DFT results

formula  space group  theory  bulk elastic modulus [GPa]  lab value
open-framework Si (Si24)  #63  DFT (r2SCAN)  84  bulk modulus = 91 GPa (powder, synchrotron X-ray diffraction in a diamond anvil cell)
Al7VO12  R3  r2SCAN+U  252  -